DFT results

At the PBE level, PbFCl-type LaOI [P4/nmm, #129] shows a wavenumber of the lowest-lying optical phonon at the Brillouin zone centre (negative if imaginary) of 49.01 cm-1, an average electronic part of the relative permittivity of 4.245, a mean long-wavelength refractive index of 2.060 and a birefringence Δn (ne − no) of -0.266.
At the optB86b-vdW level, the lutetium indium nitride Lu3InN4 [I4/mmm, #139] shows a theoretical Eg (direct) of 0.680 eV.
At the PET-OMat-S (machine-learned potential) level, HfMoN2 [Imm2] shows an average volume per atom of 11.1 Å^3/atom.
At the PBE level, the magnesium cadmium zinc telluride Mg2CdZn5Te8 [R3m, #160] shows an electron band mass of 0.09 m0.
According to LDA, PdAs6H12O4 [C2/m] has a theoretical VBM–CBM gap of 1.01 eV.
At the r²SCAN level, rock-salt GeS shows a mass density of 4.441 g/cc, an average nearest-neighbour interatomic distance of 2.695 Å, an a-axis length of 5.390 Å and a mean distance between the sulfur site and the 6 closest atoms of 2.695 Å. Measurements on GeS (amorphous) find a density of 3.31 g/cm³ (freshly precipitated powder).
At the LDA level, InAlO3 [P63/mmc] (-1% biaxial strain in the (10-10) plane) shows an elastic strain energy of 2.370 meV atom⁻¹ and an average in-plane stress (tensile positive) of -3.300 GPa.
According to PBEsol, cubic Laves phase Au2Bi has a mean density of states in a window of roughly ±0.2 eV centred on EF of 0.227 states/eV per atom, a Voigt–Reuss–Hill shear modulus of 28.68 GPa, an isotropic Young's modulus in the Voigt–Reuss–Hill (VRH) scheme of 79.86 GPa, a second-order elastic constant C11 of 154.5 GPa, a second-order elastic constant C12 of 107.7 GPa and a second-order elastic constant C44 of 32.86 GPa.
At the GFN1-xTB (tight binding) level, GeSi2N4 [R3m, #160] (under 8 GPa) shows an electron band mass of 0.64 m0.
At the PBE level, HfPdSi4 [Amm2] (at 4 GPa) shows a mean density of states in a window of roughly ±0.2 eV centred on EF of 0.487 states/eV per atom.
According to PBE, ZnO [P42/mnm] has a wavenumber of the lowest-lying optical phonon at the Brillouin zone centre (negative if imaginary) of 54.38 cm-1.
At the PBE level, KLaBi [I4/mmm] (+4.5% shear strain between [001] and [100]) shows an average nearest-neighbour interatomic distance of 3.509 Å, a smallest first-neighbour distance of bismuth of 3.389 Å and a maximum first-shell Bi–neighbour separation r_max of 3.923 Å.
At the WC level, HfZrS4 [P-4m2] shows an electron band mass of 0.50 m0.
At the SevenNet-l3i5 (machine-learned potential) level, the chromium lead oxide CrPbO4 [Cmmm, #65] ((001) biaxial strain, ε∥ = +1%, ε⊥ = 0) shows an elastic strain energy of 1.610 meV atom⁻¹ and an average in-plane stress (tensile positive) of 2.007 GPa.
According to PBEsol, B1 YSe (remark: without LO-TO splitting) has a maximum zone-center phonon frequency (no LO-TO splitting) of 213 cm-1.
According to HSE06, H12CuSnN2O6 [P-1, #2] (+1.5% biaxial strain parallel to (100)) has a magnetic moment per atom of 0.05 μB per atom.
At the PET-OMAD-S (machine-learned potential) level, YScSi2O7 [C2, #5] (-0.5% biaxial strain parallel to (001)) shows an elastic strain energy of 0.413 meV atom⁻¹ and an average in-plane stress (tensile positive) of -1.081 GPa.
At the SevenNet-l3i5 (machine-learned potential) level, the titanium ruthenium oxide TiRuO3 [R-3, #148] (remark: doubtful: it relaxed to a cell whose proportions differ from the given one's by over 8%) shows an average volume per atom of 10.5 Å^3/atom.
According to PBEsol, the barium scandium niobium oxide Ba2ScNbO6 [Pmm2, #25] has an average volume per atom of 13.9 Å^3/atom.
According to PBEsol, Cs2K3LiO2Te [P-4m2] has an average volume per atom of 31.9 Å^3/atom.
At the PBE level, SnGe3 [P-3m1] (+1.5% biaxial strain in the (0001) plane) shows an elastic strain energy of 4.333 meV atom⁻¹ and an average in-plane stress (tensile positive) of 1.675 GPa.
At the PET-OMat-S (machine-learned potential) level, the manganese cobalt nickel phosphide Mn3CoNi2P3 [Amm2, #38] shows a Voigt–Reuss–Hill shear modulus of 76.50 GPa and an isotropic Young's modulus in the Voigt–Reuss–Hill (VRH) scheme of 198.1 GPa.
At the GW (G₀W₀@PBE) level, 2H-WSe2 [P6_3/mmc, #194] shows a theoretical VBM–CBM gap of 1.34 eV. Experiment gives it a band gap of 1.2 eV (2H, bulk, indirect).
According to PBE, Co16GeP5 [P-1, #2] has a magnetic moment per atom of 0.60 μB per atom.
At the PBE+D3(BJ) level, PbGePAs [R3m, #160] (under 2 GPa) shows an a-axis length of 3.863 Å, a unit cell dimension c of 25.07 Å, a mass density of 5.929 g/cc, an average nearest-neighbour interatomic distance of 2.420 Å, a smallest first-neighbour distance of arsenic of 2.486 Å and a maximum first-shell As–neighbour separation r_max of 2.486 Å.
At the LDA level, the iridium palladium nickel germanide IrPd2NiGe2 [P-4m2, #115] (+1.6% [001] uniaxial strain, lateral dimensions fixed) shows a mean density of states in a window of roughly ±0.2 eV centred on EF of 0.393 states/eV per atom.
At the MACE-MPA-0 (machine-learned potential) level, wurtzite BP shows an average volume per atom of 11.8 Å^3/atom. In experiments on BP (F-43m), the volume is 11.77 Å³/atom (diffraction).
According to LDA, Si4CSn3 [Pm, #6] has a mean density of states in a window of roughly ±0.2 eV centred on EF of 0.212 states/eV per atom.
At the PBEsol level, the magnesium zinc oxide Mg2ZnO3 [P-3m1, #164] (-0.8% strain applied along the [0001] axis) shows an electron band mass of 0.31 m0.
According to r²SCAN, CrB-type CaSi [Cmcm] (-3% uniaxial strain along [010], other dimensions held) has a theoretical VBM–CBM gap of 0.00 eV.
At the LDA level, layered Li2MnO3 [C2/m, #12] ((001) biaxial strain, ε∥ = +3%, ε⊥ = 0) shows a theoretical VBM–CBM gap of 1.48 eV. As measured, unstrained Li2MnO3 (C2/m) has an optical gap of 2.03 eV (roughly, at an unstated temperature, from the optical absorption edge).
According to vdW-DF-cx, LuGaO3 [C2/m] has a theoretical Eg (direct) of 3.054 eV.